Cs2ThCl6 (P-3m1): theory against experiment

Lattice constant a. Calculations give 7.649 Å with DFT-r2SCAN. Experiment gives 7.59 Å (K2GeF6 type) and 7.614 Å (diffraction).

Volume. Calculations give 34.28 Å³/atom with DFT-r2SCAN, 32.67 Å³/atom with r2SCAN+rVV10, 34.2 Å³/atom with r2SCAN0 and 36.55 Å³/atom with DFT-PBE. In the lab it is 33.68 Å³/atom (diffraction).

Formation energy. Calculations give -2.558 eV/atom with r2SCAN+rVV10, -2.497 eV/atom with DFT-r2SCAN, -2.226 eV/atom with DFT-PBE and -2.549 eV/atom with r2SCAN0. Experiment gives -508.7 kcal/mol, or -2.451 eV/atom (formation enthalpy, 298 K, solution calorimetry).